Simulation summary

r²SCAN gives ReB4 (space group P6_3/mmc) a unit cell dimension a of 2.927 Å and a unit-cell edge length c of 10.788 Å. When it is measured, a = 2.93, c = 10.815 Å (hexagonal, puckered boron layers linked by B2 dumbbells, 300 K, synchrotron powder XRD).